Computed values

Crystal & Symmetry & observed & Functional & Remark & Magnetic moment [μB/atom] \\
\hline
ErTi2Ga4 & I4/mmm & saturation moment per atom 1.286 μB (magnetisation) & GGA-PBE & 4f moments left out & 0.0 \\
orthorhombic BeMnF$_{4}$ & Cmcm, orthorhombic & - & GGA-PBE & - & 0.0 \\